* ordered Zn₀.₂₅Cd₀.₇₅Te₀.₂₅Se₀.₇₅ in R3m, No. 160: WC (remark: doubtful: it includes the strain energy of another functional's geometry) mixing enthalpy with respect to P4̄3m ZnCd₃Te₄ and P4̄3m ZnCd₃Se₄ 11.58 meV per atom
* TiSi2-type RuAl₂, Hg_{Al} defect, substituted fraction x = 1/16: PBEsol ΔE_sub 2.5 eV
* TiNbB₂(010) slab in Amm2, No. 38, 9.9 Å thick layer: PBE surface energy per unit area 3.5 J m-2
* TiNb3Ru6Al2 in P-3m1, (10-10) surface, 7.5 Å film: rev-vdW-DF2 mean density of states in a window of roughly ±0.2 eV centred on EF 0.692 states/eV per atom
* PbSn₃O₄ in Amm2, No. 38, 2D sheet, number of layers: 1: HSE06@PBE computed Eg 3.4 eV
* InS(010) slab in Pnnm, No. 58, 21.4 Å thick layer: r2SCAN (remark: doubtful: it includes the strain energy of another functional's geometry) surface energy per unit area 1.0 J m-2
* TaVC₂(110) slab in P4/mmm, No. 123, 8.6 Å thick layer: PBEsol mean distance to the closest neighbouring atom 2.061 Å, z_max − z_min of the slab's atomic positions 6.589 Å, shortest interatomic distance d_min 1.926 Å
* α-Ga₂O₃(0001) slab in R3̄c, No. 167, 4.5 Å thick layer: PBE+D3 electron affinity 3.8 eV [experiment: Ga2O3 (C2/m): electron affinity = 4 eV (approximate)]
* NaAlO2 in Pna21, (010) surface, 10.6 Å film: AM05 ionization energy 5.5 eV
* diamond cubic Si in Fd-3m: LDA shear modulus (VRH average) 65.90 GPa, aggregate Young's modulus Y (VRH) 161.1 GPa, elastic modulus C11 164.1 GPa, elastic modulus C12 63.08 GPa, elastic modulus C44 78.75 GPa, Poisson's ratio νH in the Hill approximation 0.223 [experiment: shear modulus = 68.1 GPa (treated as isotropic solid), Young's modulus = 165 GPa (single crystal, whisker), C11 = 165.6 GPa (298 K), C12 = 65 GPa (298 K), C44 = 79.62 GPa (cubic, single crystal, 298 K), Poisson's ratio = 0.27 (diamond, single crystal, 300 K)]
* β-Ge₃N₄(0001) slab, 7.8 Å thick layer: HSE06@PBE computed Eg 1.9 eV
* Na2FeO4 in Cmcm, neutral O vacancy (4-fold site), 28-atom cell: HSEsol computed largest energy gap near the Fermi level 2.018 eV, computed ε(lowest unoccupied) − ε(highest occupied) 2.018 eV, net μ_spin per cell 8 μ_B, highest spin magnetic moment among all atomic sites 1.617 μ_B
* VO₂ in Pnma, No. 62, Fᵢ⁰ defect, 24-site supercell: PBEsol largest displacement magnitude among host-lattice atoms 0.953 Å
* ZrSn2GeO8 in Pm: PBEsol theoretical density 6.279 g/cm^3, mean distance to the closest neighbouring atom 1.996 Å, unit cell dimension a 4.706 Å, lattice constant b 3.148 Å, lattice constant c 9.447 Å, lattice angle β of the conventional cell 90.83 degrees
* MgCd₂Te₃(112̄0) slab in P3m1, No. 156, 9.3 Å thick layer: WC (remark: doubtful: it includes the strain energy of another functional's geometry) surface energy per unit area 0.3 J m-2
* KCl, (110)-oriented film, thickness ~8 Å, Na replacing the outermost K atoms: HSE06 computed direct band gap 4.597 eV